r2SCAN+D4 gives Te [R-3m] a mean atomic volume of 31.9 Å³/atom. In experiments on Te (P3121), the volume is 34.00 Å³/atom (diffraction).
r2SCAN+U predicts that Cu1 Ge1 O3 [Cc] has a mean atomic volume of 9.5 Å³/atom. As measured, Cu1 Ge1 O3 (Pmma) has a volume of 11.98 Å³/atom (diffraction).